Calculated properties

PET-OMAD-S (machine-learned potential) run on zinc rhodium telluride ZnRhTe [F-43m], ε_biax = -2.4% in the (110) plane finished: V/N = 18.7 Å^3/atom
PBEsol run on ordered Hg0.5Mg0.5Se0.5Te0.5 [P-4m2] finished: V/N = 30.6 Å^3/atom
rev-vdW-DF2 run on niobium molybdenum selenide NbMoSe4 [P-3m1], ε_[11-20] = -1%, uniaxial finished: V/N = 21.1 Å^3/atom
PBEsol run on Ag3Rh3Co6Al4 [Cm] finished: V/N = 13.0 Å^3/atom
SevenNet-l3i5 (machine-learned potential) run on tin antimonide SnSb3 [R-3m], ε_[11-20] = +2%, uniaxial finished: V/N = 31.9 Å^3/atom
HSE06 run on barium tantalum phosphide BaTaP2 [R-3m] finished: V/N = 22.1 Å^3/atom
PET-OMat-S (machine-learned potential) run on Si5Ge6C [P3m1] finished: V/N = 20.4 Å^3/atom
PBEsol run on Fe-Co-Zn compound FeCo4Zn [C2/m] finished: V/N = 10.9 Å^3/atom
PBEsol run on Rh-Zn compound RhZn13 [C2/m] finished: V/N = 14.1 Å^3/atom
PET-OMat-S (machine-learned potential) run on TaV5O12 [C2/m] finished: V/N = 10.6 Å^3/atom
r²SCAN run on TiVGe2 [Pmm2], +3% biaxial strain in the (100) plane finished: V/N = 15.6 Å^3/atom
EAM (force field) run on L11 PtCu [R-3m], ε_biax = +1.6% in the (10-10) plane finished: V/N = 13.0 Å^3/atom
PBEsol+D3(BJ) run on C1 O2 [P4_2/mnm] finished: V/N = 14.7 Å^3/atom; vs lab value: C1 O2 (Pa-3): volume 14.82 Å³/atom (150 K, diffraction)
MACE-MPA-0 (machine-learned potential) run on niobium iridium silicide NbIrSi [Pnma] finished: V/N = 15.0 Å^3/atom; vs lab value: volume 14.76 Å³/atom (diffraction)
rev-vdW-DF2 run on ordered NbS0.5Se0.5Te [P3m1], P3m1-ordered, unlike-pair fraction 8% finished: V/N = 23.7 Å^3/atom
r²SCAN+rVV10 run on Ga4 Ge1 Pb4 S12 [P-42_1c], ε_biax = +2.4% in the (001) plane finished: V/N = 24.1 Å^3/atom; vs lab value: unstrained Ga4 Ge1 Pb4 S12 (P-421c): volume 23.43 Å³/atom (293 K, diffraction)